{"formula": "Al4NP2Sb", "sg": "Ima2, No. 46", "xc": "AM05", "computed band gap [eV]": 0.00}
{"formula": "TiNiPt2AlGa", "sg": "Amm2, No. 38", "xc": "r2SCAN meta-GGA", "density of states within about 0.4 eV of the Fermi level [states/eV per atom]": 0.653, "energy relative to the Pmm2 order with 0% unlike pairs [meV/atom]": 3.970}
{"formula": "HfMnRhNi", "sg": "F-43m, No. 216", "xc": "WC", "computed band gap [eV]": 0.00}
{"formula": "CdSnS", "sg": "P21/m", "xc": "DFT (PBEsol)", "elastic Debye temperature [K]": 146.5}
{"formula": "Ti3MoCo3Al", "sg": "P-6m2, No. 187", "xc": "DFT (PBEsol)", "computed band gap [eV]": 0.00}
{"formula": "Ga7N2P5", "sg": "I-4m2, No. 119", "case": "+0.75% uniaxial strain along [001]", "xc": "r2SCAN meta-GGA", "mean transverse strain [%]": -0.228}
{"formula": "RaAg2SiTe4", "sg": "I222", "xc": "r2SCAN meta-GGA", "remark": "doubtful: the gap is so narrow that the bands may be inverted", "hole mass (harmonic mean over directions) [m_e]": 0.304}
{"formula": "cubic ScF3", "expt.": "volume 16.15 Å³/atom (300 K, diffraction)", "xc": "DFT (PBEsol)", "volume [Å³/atom]": 16.3}
{"formula": "BaPbTiNbO6", "sg": "I4/mmm, No. 139", "case": "at 4.5 GPa", "xc": "r2SCAN meta-GGA", "lattice constant a [Å]": 5.654, "lattice constant c [Å]": 15.99, "density [g/cm³]": 7.555, "mean distance to the nearest neighbour [Å]": 2.143, "shortest distance from O to its first shell of neighbours [Å]": 1.985, "longest distance from O to its first shell of neighbours [Å]": 2.012}
{"formula": "orthorhombic Bi2Se3", "expt.": "volume 28.11 Å³/atom (diffraction)", "xc": "GFN1-xTB (tight binding)", "remark": "doubtful: it relaxed to a cell whose proportions differ from the given one's by over 8%", "volume [Å³/atom]": 25.2}
{"formula": "ordered HgSe0.75S0.25", "sg": "Pm, No. 6", "xc": "HSE06+D3(BJ)", "onset of strong absorption (10 per μm) [eV]": 3.107, "refractive index at 589 nm": 3.060, "extinction coefficient at 589 nm": 0.001, "refractive index at 193 nm": 1.437, "extinction coefficient at 193 nm": 2.146}
{"formula": "Li2PbNb2O7", "sg": "I4/mmm, No. 139", "xc": "HSE06 hybrid DFT", "computed band gap [eV]": 2.75}